Simulation summary

crystal  space group  expt.  method  least direct gap by evGW0 [eV]
CaAlBO4  Pnma  -  evGW0 from r2SCAN  8.89
magnesium nitride chloride  R-3m  -  evGW0 from r2SCAN  4.58
quartz-type boron phosphate  P3121  -  evGW0 from r2SCAN  11.56
Na7NbSiSe8  P1  -  evGW0 from r2SCAN  3.61
α-sodium aluminate  R-3m  -  evGW0 from r2SCAN  8.85
SrCaSn2N4  R-3m  -  evGW0 from PBE  2.41
RhNbO4  I41md  -  evGW0 from PBE  1.97
K2Hf2O5  Pnna  -  evGW0 from r2SCAN  7.14
rhombohedral yttrium oxyfluoride  R-3m  band gap = 7.2 eV (powder)  evGW0 from PBE  7.73
CsLiCd3O4  Cm  -  evGW0 from r2SCAN  2.69
Rb2LiGaF6  Fm-3m  -  evGW0 from PBE  11.67
barium selenate  Pnma  -  evGW0 from r2SCAN  7.95
Na2LiAlP2  P-4m2  -  evGW0 from PBE  2.52
La(SeO4)Br  C2/m  -  evGW0 from r2SCAN  6.54
wurtzite beryllium oxide  -  band gap = 10.6 eV (wurtzite)  evGW0 from PBE  11.22
Si5As3H  C2/m  -  evGW0 from r2SCAN  1.91
Sc2(SO3)(SO4)2  P-1  -  evGW0 from r2SCAN  8.05
antifluorite K2O  Fm-3m  -  evGW0 from PBE  4.35
beta-lithium phosphate  -  Li3PO4 (Pnma): optical gap = 8.16 eV (single crystal, 293 K, optical absorption edge at K = 100 cm-1)  evGW0 from r2SCAN  10.42
potassium hydrogen disilicate  P212121  -  evGW0 from r2SCAN  9.18
Li2Pt3S4  Immm  -  evGW0 from r2SCAN  1.94
NaZnP  Pnma  -  evGW0 from PBE  1.88
CsRb3Cl4  R-3m  -  evGW0 from r2SCAN  8.71
lithium arsenide  Fm-3m  -  evGW0 from PBE  3.56